Calculated properties

Task: estimate the r²SCAN result for the (010) CoWP surface (space group Pnma, no. 62) (3.8 Å film).
Answer: work function 4.56 eV

Q: What does GGA-PBE give for the (010) Ru2PtNi surface (space group C2/m, no. 12) (4.0 Å film)?
A: The work function is 4.77 eV.

Q: What does GGA-PBE give for the (100) surface of Co2GeSi (space group P21) (13.6 Å film)?
A: The work function is 4.52 eV.

Task: estimate the LDA result for the (101) tetragonal BaFe2As2 surface (space group I4/mmm, no. 139) (11.4 Å film) (remark: doubtful).
Answer: work function 4.39 eV
Experimentally, BaFe2As2 (122-type iron arsenide, I4/mmm) has a work function of 1.8 eV ((001) face, photoemission spectroscopy).